Task: estimate the r2SCAN meta-GGA result for B2 ScAg.
Answer: formation energy -0.27 eV/atom
When ScAg (Pm-3m) is measured, the formation enthalpy is -52.5 kJ/mol.

Q: What does r2SCAN+U give for Rb4Np3O10 (space group I4/mmm)?
A: The formation energy is -2.79 eV/atom.

Q: What does r2SCAN meta-GGA give for Mg7Al3 (space group C2/m)?
A: The formation energy is 0.02 eV/atom.

Task: estimate the r2SCAN+rVV10 result for C10H16N2S2 (space group C2/c).
Answer: formation energy -0.10 eV/atom